First-principles data

- Mn3O40Pt34 in No. 139: r2SCAN+U formation enthalpy -0.03 eV/atom
- Ge5SeY8 in No. 82: DFT (r2SCAN) formation enthalpy -1.11 eV/atom
- Ge6La2Zn3 in No. 63: DFT (r2SCAN) formation enthalpy -0.49 eV/atom
- B2NdRu2 in No. 70: DFT (r2SCAN) formation enthalpy -0.58 eV/atom
- GeS2 in No. 122: rev-vdW-DF2 formation enthalpy -0.34 eV/atom [experimental value: GeS2 (P21/c): formation enthalpy -0.431 eV per atom (at 298 K, by fluorine bomb calorimetry)]
- Nb3Ni2Si in No. 227: DFT (r2SCAN) formation enthalpy -0.42 eV/atom
- Co4GaMn3 in No. 139: DFT (r2SCAN) formation enthalpy -0.16 eV/atom
- ZrPdGe in Pnma: DFT (r2SCAN) formation enthalpy -0.95 eV/atom
- Ba2CoCu2O7Y in No. 47: DFT (r2SCAN) formation enthalpy -2.15 eV/atom
- orthorhombic O5TiY2: hybrid DFT (HSE06) formation enthalpy -3.60 eV/atom
- Cu3SbSe4 in I-42m: r2SCAN+rVV10 formation enthalpy -0.22 eV/atom [experimental value: formation enthalpy -178.6 kJ/mol (powder, 298 K, EMF)]
- Ba4Mg in C2/m: r2SCAN+rVV10 formation enthalpy -0.01 eV/atom
- Cu2Ga9Y3 in No. 71: DFT (r2SCAN) formation enthalpy -0.54 eV/atom
- BiRhS in No. 198: r2SCAN+rVV10 formation enthalpy -0.52 eV/atom
- PbAuO2 in P-1: vdW-DF3-opt2 formation enthalpy -0.72 eV/atom
- CuGeAsTe in I212121: r2SCAN+rVV10 formation enthalpy -0.04 eV/atom
- CuNdTe2 in No. 14: DFT (r2SCAN) formation enthalpy -1.09 eV/atom
- Y4CuTe3 in Cmmm: DFT (r2SCAN) formation enthalpy -1.21 eV/atom
- β-MnNi: DFT (r2SCAN) formation enthalpy -0.29 eV/atom
- In8La2Mg in No. 123: DFT (r2SCAN) formation enthalpy -0.44 eV/atom
- CrLi3O8V4 in No. 12: r2SCAN+U formation enthalpy -2.38 eV/atom
- NiPrZn4 in No. 187: DFT (r2SCAN) formation enthalpy -0.35 eV/atom
- Li2Cu2MgSi4O12 in P-1: r2SCAN+U formation enthalpy -2.59 eV/atom
- MnMoNb4 in No. 123: DFT (r2SCAN) formation enthalpy -0.01 eV/atom